DFT results

Compound, Symmetry, System, Method, Result, experimental value
rhombohedral Ru5Ir, "R32, No. 155", -, vdW-DF-C09, formation enthalpy -0.04 eV atom⁻¹, -
Be, P63/mmc, -, rSCAN, V/N 8.0 Å³/atom, volume 8.11 Å³/atom (diffraction)
B20 RuGe, -, "(111) biaxial strain, ε = +1%", GGA-PBEsol, V/N 14.3 Å³/atom, -
rhombohedral BiSb3Te6, "R3m, No. 160", -, DFT-LDA, calculated electronic band gap 0.00 eV, "BiSb3Te6 (alloy, R-3m): band gap 0.17 eV (FTIR absorption edge)"
ZrGe2SiO8, P1, -, SevenNet-0 (machine-learned potential), formation enthalpy -2.30 eV atom⁻¹, -
rhombohedral Cd3In2O6, "R3m, No. 160", -, LAK, calculated electronic band gap 0.60 eV, -
monoclinic Cu4AlVO8, "P2/m, No. 10", -, GGA-PBE, mean distance between the Cu site and its first-shell neighbors 2.106 angstrom, -
tetragonal TiNbO4, "P-4m2, No. 115", -, WC, magnetization M 0.15 Bohr magnetons per atom, -
orthorhombic Ag5PS4I2, "Amm2, No. 38", "(001) biaxial strain, ε = +1%", HSE06@PBE, calculated minimum direct energy gap 2.405 eV, -
CsCl-type TaMo, -, "(111) biaxial strain, ε = +1%", EAM (force field), V/N 16.9 Å³/atom, -
rhombohedral SbScAl2O6, "R3, No. 146", -, GGA-PBEsol, D_calc 5.112 g cm⁻³; mean nearest-neighbour (NN) spacing 1.943 angstrom; cell parameter a 5.201 angstrom; cell parameter along the c axis 13.17 angstrom; average distance from the Sb site to its 6 nearest neighbors 2.287 angstrom, -
monoclinic ScGaO3, "C2/m, No. 12", cell parameters taken from LuGaO3, r²SCAN, direction-averaged hole mass mh (harmonic mean) 1.555 m₀, -